WNi2 [P6/mmm], neutral W vacancy, 36-atom cell, Ni-rich / GGA-PBEsol / E_form: 3.63 eV
trigonal CaMg₂S₃ [P3̄m1] / N12 / hole effective mass mh* harmonically averaged over directions: 0.553 m_e / Voigt–Reuss–Hill shear modulus: 47.46 GPa / aggregate Young's modulus Y (VRH): 117.0 GPa / elastic stiffness coefficient c11: 133.3 GPa / elastic stiffness coefficient c12: 42.83 GPa
Pd7SnGe2 [I4/mmm], (100) surface, 8.0 Å film / HISS / vacuum work function: 4.58 eV
tetragonal Cl₆MnNaTl₂ [I4/m], cadmium incorporated on the sodium sublattice, 1 in 5 / r2SCAN+rVV10 / total magnetization of the cell: 21 Bohr magnetons / maximum local spin moment: 3.951 Bohr magnetons
tetragonal BaIrP₂Rh [I4̄m2] / HSE12s / DOS near EF (about ±0.4 eV): 0.392 states/eV per atom
rhombohedral C₄HfNbTa₂ [R3m] / HSE03 / DOS near EF (about ±0.4 eV): 0.260 states/eV per atom
trigonal ordered In₀.₇₅Ga₀.₂₅As (112̄0) [P3m1], 10.5 Å film / HSE / computed bandgap: 1.49 eV [lab value: bulk In0.75Ga0.25As (alloy, F-43m): band gap 0.57 eV (12 K, band-to-band photoluminescence peak)]
La2Y2O [P4/mmm], neutral Y interstitial, 30-atom cell / HLE17 / DOS near EF (about ±0.4 eV): 1.481 states/eV per atom
tetragonal CuNiZr₄ [I422], niobium incorporated on the zirconium sublattice, 1 in 16 / GGA-PBEsol / energy of substitution: 0.39 eV
triclinic AlGa₃La₃ [P1̄], strontium incorporated on the lanthanum sublattice (next to 4 Al and 7 Ga), 1 in 12 / HSE / energy of substitution: 0.71 eV
baryte (barium sulphate), (100) facet, 4.4 Å film / DFT-LDA / electron affinity (EA): 1.81 eV
cubic AlIrMn₂ (110) [F4̄3m], 6.2 Å film / DFT-LDA / vacuum work function: 4.58 eV
tetragonal B₂Mn₂Zr [I4/mmm] / GGA-PBEsol / DOS near EF (about ±0.4 eV): 0.741 states/eV per atom / spin polarization ratio near the Fermi energy: 42.32 % / maximum local spin moment: 1.019 Bohr magnetons
hexagonal AgAs₂CuSr₂ [P6̄m2] / r²SCAN / cell length a: 4.407 Å / c-axis length: 8.459 Å
tetragonal Ir₄Sn₄Sr₃ [I4̄2m], neutral tin-on-iridium antisite defect, 33-atom cell, from the pure elements / PET-OMat-S (machine-learned potential) / E_form: 1.43 eV
monoclinic S₃Se₅Sn₂V₂ [Cm], two-dimensional crystal, 2 layers / HSE12s / computed bandgap: 0.00 eV
orthorhombic Ge₂Mn₂Sr [Fmmm] / GGA-PBEsol (remark: doubtful: it relaxed to a cell whose proportions differ from the given one's by over 8%) / mean atomic volume: 18.1 Å3/atom
Ga3AlAs2Sb2 [Amm2] / HSE / computed maximum gap around the Fermi energy: 0.754 eV / computed energy separation between the highest filled and lowest empty states: 0.754 eV
cubic GdMg₃ (110) [Fm3̄m], 5.1 Å film / r²SCAN (remark: not the ground state) / surface energy σ: 0.86 J m-2
tetragonal Nb₆Ta [I4/mmm], neutral missing tantalum atom, 35-atom cell / GGA-PBEsol / DOS near EF (about ±0.4 eV): 1.341 states/eV per atom
orthorhombic MoSiZr (100) [Pnma], 13.9 Å film / HISS / vacuum work function: 2.86 eV
S₄Se₂Sn₃, neutral selenium-on-tin antisite defect (next to 5 S and 1 Se) in a sheet, 27-atom cell / r²SCAN / electron affinity (EA): 5.05 eV
monoclinic Cd₃MgSTe₄Zn [Cc] / PET-MAD-S 1.6 (machine-learned potential) / transverse acoustic velocity vT in polycrystalline form: 1.734 km/s / ΘD (elastic): 184.1 K
cubic Ba₂O₆SeSr (110) [Fm3̄m], 11.8 Å film / HSE / computed lowest direct bandgap: 3.171 eV